Cd4SeS2Te (No. 6); LDA; harmonic mean of the directional hole effective masses: 0.180 m₀; energy relative to the composition-weighted average of Cd4Se3Te and Cd4S3Te in their Pm forms: -2.814 meV/atom
WZr3C4 (No. 38); TM; cell volume per atom: 15.3 Å3/atom
Zr2PdNi3Al2 (No. 156); EAM (force field) (remark: without LO-TO splitting); top zone-centre optical mode: 298 cm^-1
CsCd4P2As (No. 123); SevenNet-0+D3(BJ) (machine-learned potential); elastic stiffness constant C44: 6.89 GPa; polycrystalline Poisson's ratio ν (Hill average): 0.345; polycrystalline longitudinal elastic wave velocity vl: 2.751 km s⁻¹; aggregate shear-wave velocity VS: 1.339 km s⁻¹; Debye temperature from elastic constants: 150.8 K
LaNi2B2 (No. 15); r2SCAN; electronic density of states near the Fermi level (within about 0.2 eV): 0.477 states/eV per atom
TiSnSe4 (No. 17); PET-MAD-S 1.6 (machine-learned potential); E_form: -0.71 eV/atom
Cs2TiBr5I (No. 107); PET-MAD-S 1.6 (machine-learned potential); lowest zone-centre optic mode frequency (negative when imaginary): 25.72 cm^-1
PNO (No. 145); MACE-MPA-0 (machine-learned potential); E_form: -1.23 eV/atom [expt.: PNO (alloy, I-42d): formation enthalpy = -371.7 kJ/mol (298 K, high-temperature solution calorimetry in sodium molybdate melt)]
CsVF3 (No. 221); GAM; cell volume per atom: 16.6 Å3/atom
SnGe5 (No. 44); LDA; E_form: 0.03 eV/atom
LiAl3 (Cmmm), on the lattice of ZnAl3; r2SCAN; electron-phonon coupling strength λ: 0.484; electron mean free path at room temperature: 14.43 nm
W2MoRu (No. 225), constrained to the Nb2MoRu lattice; r2SCAN; mean nearest-neighbor separation: 2.760 Å; mean W-site bond distance (CN = 8): 2.760 Å
InSbF6 (C2/m), +0.75% shear strain between [100] and [010]; HSE06+BSE; binding energy Eb of the lowest-energy direct exciton: 0.963 eV; EX (lowest bright state): 3.932 eV; index of refraction n at a wavelength of 589 nm accounting for electron-hole attraction: 1.838
Ti2Cr (No. 63); PET-MAD-S 1.6 (machine-learned potential); cell volume per atom: 15.1 Å3/atom
MgY2F8 (C2/m), -1.5% uniaxial strain along [010]; PBEsol; cell volume per atom: 12.8 Å3/atom
TiAs2O6F2 (No. 147); SevenNet-l3i5+D3(BJ) (machine-learned potential); cell volume per atom: 14.4 Å3/atom
Ti3CuN2 (No. 194), constrained to the Ti3ZnN2 lattice; LDA; electronic density of states near the Fermi level (within about 0.4 eV): 0.651 states/eV per atom
BeCu2SiS4 (No. 121), (100)-plane biaxial strain: +3%; PBEsol; static dielectric constant ε0: 9.5
SrMg2AsSb (No. 156); PET-OMAD-S (machine-learned potential); E_form: -0.85 eV/atom
OsAlCl6 (No. 166); HSE12 (remark: not the ground state); net spin moment: 0.00 μB per atom
MgGeBi2 (No. 122); r2SCAN; cell volume per atom: 34.4 Å3/atom
α-LiGaO2; HSE06; cell volume per atom: 8.8 Å3/atom [expt.: LiGaO2 (Pna21): volume = 10.75 Å³/atom (diffraction)]
K6Cu2IBr3 (C2), on the lattice of K6Au2IBr3; HSE06; lowest zone-centre optic mode frequency (negative when imaginary): 44.24 cm^-1
Nb2Ga5Pd (No. 21); MACE-MPA-0 (machine-learned potential); E_form: -0.36 eV/atom
KCu3SSe (No. 156); HSE06 (remark: without LO-TO splitting); top zone-centre optical mode: 400 cm^-1
ScPd2Au (No. 123); PET-OMat-S (machine-learned potential); lowest zone-centre optic mode frequency (negative when imaginary): 111.2 cm^-1
wurtzite AlP, (0001)-plane biaxial strain: +1%; r2SCAN; lattice constant a: 3.901 Å; c-axis lattice parameter: 6.317 Å; crystallographic density Dx: 2.312 g/cm3; mean nearest-neighbor separation: 2.380 Å; shortest Al–neighbor distance in the first coordination shell: 2.380 Å; maximum distance from Al to its first-shell neighbors: 2.383 Å [expt.: unstrained AlP (cubic, F-43m): density = 2.4 g/cm³ (300 K)]
Sr2NiI6 (No. 12); PBEsol+DMFT; maximum dynamically screened moment of a d shell in the paramagnetic state: 1.901 μB; max. d-shell μ_inst: 1.931 μB
Pb2Zn2Se3Te (No. 8); LDA (remark: doubtful); electron band mass: 0.21 m₀
ZrSn2S5Se (No. 156); PET-OMat-S+D3(BJ) (machine-learned potential); arithmetic mean of the Voigt and Reuss shear moduli: 22.76 GPa; Young's modulus (Voigt–Reuss–Hill average): 57.20 GPa; elastic stiffness constant C11: 123.7 GPa; elastic stiffness constant C12: 34.22 GPa; elastic stiffness constant C13: 13.97 GPa; elastic stiffness constant C33: 40.03 GPa
TiNbMn2 (No. 123); PET-OMat-S (machine-learned potential); E_form: -0.23 eV/atom
CaCd2Zn2Te5 (No. 160), +1.5% uniaxial deformation along [0001]; PBEsol; cell volume per atom: 33.2 Å3/atom